Calculated properties

Calculations on PbCsCl2Br (space group P4/mmm) with DFT-PBE yield a hole mass (harmonic mean over directions) of 0.210 m_e, a shear modulus (Hill average) of 8.86 GPa, a Young's modulus (Hill average) of 23.26 GPa, an elastic constant C11 of 48.34 GPa and an elastic constant C12 of 8.41 GPa.
Calculations on PtTiSe4 (space group P2/m) with DFT-r2SCAN yield a theoretical band gap of 0.00 eV.
Calculations on Tl4As3 (space group R-3m) with DFT-PBEsol yield a density of states within about 0.2 eV of the Fermi level of 0.545 states/eV per atom.
With vdW-DF-C09, we obtain for TiPtAl2 (space group Pmc21) (remark: doubtful: it includes the strain energy of another functional's geometry) an energy of formation of -0.62 eV/atom.
Calculations on GaMg6LiO8 (space group P4/mmm) with DFT-PBEsol yield a density of 3.930 g/cm³, a mean distance to the nearest neighbour of 2.024 Å, a lattice constant a of 4.193 Å, a lattice constant c of 8.421 Å and a mean distance from the Ga site to its 6 nearest neighbours of 2.033 Å.
With AM05, we obtain for a 2D sheet of plumbous oxide (+0.5% equibiaxial in-plane strain) an ionization energy of 4.15 eV.
Calculations on tin(II) oxide (space group Pmn21) (-2.4% (010) biaxial strain) with DFT (LDA) yield a theoretical band gap of 1.12 eV. As measured, unstrained SnO (P4/nmm) has a band gap of 0.7 eV.
With LAK, we obtain for SnMn3C (space group Pm-3m) (+2% (001) biaxial strain) a density of states within about 0.2 eV of the Fermi level of 0.531 states/eV per atom, a spin polarisation near the Fermi level of -49.94 % and a largest spin moment on one atom of 3.164 μB. In experiments on unstrained SnMn3C (cubic antiperovskite, Pm-3m), the ordered moment is 2.4 μB (powder, for Mn, neutron diffraction).
Calculations on MgZn4S5 (space group R3m) (-1.2% uniaxial strain along [11-20]) with DFT-r2SCAN yield a volume of 20.0 Å³/atom.
With WC, we obtain for a 2D sheet of ZnGeBr6 a theoretical band gap of 1.53 eV.
With DFT-PBEsol, we obtain for Nb4Ti4C5 (space group Cm) (+3.6% (001) biaxial strain) a lattice constant a of 10.94 Å, a lattice constant b of 6.372 Å, a lattice constant c of 6.055 Å, a density of 6.075 g/cm³, a mean distance to the nearest neighbour of 2.138 Å and a shortest distance from Ti to its first shell of neighbours of 2.105 Å.
Calculations on Zn6SSe5 (space group R3) with SevenNet-l3i5 (machine-learned potential) yield a volume of 23.1 Å³/atom.
Calculations on a 2D sheet of HfSSe with DFT-HSE06 yield a theoretical band gap of 1.42 eV.
Calculations on Ti4GeSi7 (space group C2) (+2.4% uniaxial strain along [001], other dimensions held) with DFT-PBEsol yield a theoretical band gap of 0.00 eV.
Calculations on PbZrO3 (space group Pm-3m) (at 20 GPa) with DFT (LDA) yield a theoretical band gap of 2.32 eV.
With DFT-PBEsol, we obtain for SnTiHfSiO8 (space group I-4m2) (pressure: 16 GPa) a hole mass (harmonic mean over directions) of 1.369 m_e.